Task: estimate the r2SCAN+D4 result for matlockite-type BaFCl in P4/nmm (at 1.5 gigapascals).
Answer: average volume per atom 22 Å³/atom
Experimentally, BaFCl (P4/nmm) at ambient pressure has a volume of 23.25 Å³/atom (diffraction).

Q: What does RPBE give for fluorite-type NiSi2?
A: The average volume per atom is 14 Å³/atom.
Experimentally, it has a volume of 13.17 Å³/atom (diffraction).

Task: estimate the PET-OMAD-S+D3(BJ) (machine-learned potential) result for CdZnS2 (cadmium zinc sulfide) in R3m.
Answer: average volume per atom 21 Å³/atom

Task: estimate the PBEsol result for CdZn3Se2Te2 in Pm (at 0.5 gigapascals).
Answer: average volume per atom 26 Å³/atom

Task: estimate the LDA result for NaBeAs (sodium beryllium arsenide) in P63/mmc.
Answer: average volume per atom 18 Å³/atom
As measured, it has a volume of 18.85 Å³/atom (diffraction).

Task: estimate the optB88-vdW result for cubic CsGeCl3 in Pm-3m.
Answer: average volume per atom 30 Å³/atom

Q: What does r2SCAN give for rock-salt GeC ((001) in-plane biaxial strain of +3%)?
A: The average volume per atom is 11 Å³/atom.

Q: What does PET-MAD-S 1.6+D3(BJ) (machine-learned potential) give for GeSSe in P3m1?
A: The average volume per atom is 21 Å³/atom.

Q: What does LDA give for NaInI4 (sodium indium iodide) in P3m1?
A: The average volume per atom is 33 Å³/atom.
In experiments on NaInI4 (P21/c), the volume is 42.34 Å³/atom (diffraction).

Task: estimate the PET-OMat-S (machine-learned potential) result for Zr2V3N5 in R-3m.
Answer: average volume per atom 10 Å³/atom

Q: What does PBE+U give for Cs3Ni2F7 (cesium nickel fluoride) in I4/mmm?
A: The average volume per atom is 18 Å³/atom.

Task: estimate the SevenNet-l3i5 (machine-learned potential) result for SrMg2Bi2 intermetallic in P-3m1.
Answer: average volume per atom 33 Å³/atom